DFT results

compound; symmetry; system; method; remark; result; observed
In2PAs; P-4m2; -; HSE06 hybrid DFT; -; calculated minimum direct band gap 0.925 eV; -
Sn2HfPb3O9; Cmmm, no. 65; -; PBE0; -; calculated minimum direct band gap 4.542 eV; -
Au2InScF6; Fm-3m; -; DFT (PBEsol); -; heat of formation -1.91 eV/atom; -
HgPbS2; P3m1, no. 156; on the lattice of PbCdS2; r2SCAN meta-GGA; -; hole conductivity effective mass (directional harmonic mean) 0.693 mₑ; -
LiNiO2; P4/mmm; -; DFT (PBE); -; "electronic density of states near the Fermi level (within about 0.2 eV) 0.715 states/eV per atom; mean carrier speed at the Fermi energy 3.419 10⁵ m/s; spin polarisation near the Fermi level -6.68 %; highest spin moment of any atom 0.094 μ_B"; -
Cu3Ni2; R-3m, no. 166; +3% uniaxial strain along [0001]; AM05; doubtful; highest spin moment of any atom 0.000 μ_B; -
NbMoN2; P4/mmm, no. 123; -; DFT (PBEsol); doubtful; mean carrier speed at the Fermi energy 5.582 10⁵ m/s; -
HfSi4C3Ge2; I-4m2; -; DFT (PBEsol); -; atomic volume 14.9 A^3/atom; -
GeSiO4; Cmmm, no. 65; +1% biaxial strain in the (100) plane; DFT (PBE); -; ε(0) 14.6; -
TiPbO2S; Pmm2, no. 25; at 9 GPa; DFT (PBE); -; calculated E_g 0.37 eV; -
tantalum pentoxide (Ta2O5); Pmm2, no. 25; -; GLLB-SC; -; calculated minimum direct band gap 4.852 eV; Ta2O5 (Amm2): band gap 4.0 eV (powder, diffuse reflectance)
GePbCSn; Pmm2, no. 25; -; SevenNet-0 (machine-learned potential); doubtful: it relaxed to a cell whose proportions differ from the given one's by over 8%; minimum optical phonon frequency ω_min at the Γ point (imaginary modes negative) 62.10 cm^-1; -
ZnSiSe3; -; two-dimensional structure; DFT (PBEsol); -; "average nearest-neighbor distance 2.452 Å; vertical height h between the lowest and highest atoms 6.144 Å; lattice parameter along the a axis 3.588 Å; average distance from the Se site to its first coordination shell 2.595 Å"; -
AuInAg6; P4/mmm, no. 123; -; PET-OMAD-S (machine-learned potential); without LO-TO splitting; highest phonon wavenumber at q = 0 (without LO–TO splitting) 164 cm^-1; -
Nb2SrPbO6; P4/mmm, no. 123; -; MACE-MPA-0 (machine-learned potential); without LO-TO splitting; highest phonon wavenumber at q = 0 (without LO–TO splitting) 535 cm^-1; -
Nb2CAs MAX phase; -; -1.2% biaxial strain in the (0001) plane; r2SCAN meta-GGA; -; (0001) out-of-plane strain 1.060 %; -
SnSi5; P3m1; -; RPBE; -; atomic volume 23.2 A^3/atom; -
zinc selenide (ZnSe); P4/nmm, no. 129; -; PBE+D4; -; atomic volume 21.7 A^3/atom; ZnSe (F-43m): volume 22.76 Å³/atom (diffraction)
B1 holmium arsenide; -; +1.5% biaxial strain in the (110) plane; DFT (PBEsol); not the ground state; "ρ 8.279 g/cm3; average nearest-neighbor distance 2.878 Å; distance from holmium to the closest atom in its first coordination shell 2.878 Å; longest Ho–neighbour distance in the first coordination sphere 2.906 Å"; -
Sr3Mo2O9; R-3c; -; DFT-LDA; -; atomic volume 12.5 A^3/atom; -
yttrium oxytelluride (Y2O2Te); I4/mmm, no. 139; -; PET-OMat-S (machine-learned potential); -; atomic volume 19.4 A^3/atom; -
S; P3221; +1.5% uniaxial strain along [1-100]; HSE06 hybrid DFT; -; calculated E_g 2.79 eV; unstrained S (native sulfur, Fddd): band gap 2.6 eV (approximate)
Pd6GeSi2; P-6; -; PW91; -; electronic density of states near the Fermi level (within about 0.2 eV) 0.247 states/eV per atom; -
YAl3O6; C2/m; -3.6% biaxial strain in the (001) plane, other dimensions held; r2SCAN meta-GGA; -; "average nearest-neighbor distance 1.792 Å; distance from yttrium to the closest atom in its first coordination shell 2.179 Å; longest Y–neighbour distance in the first coordination sphere 2.307 Å"; -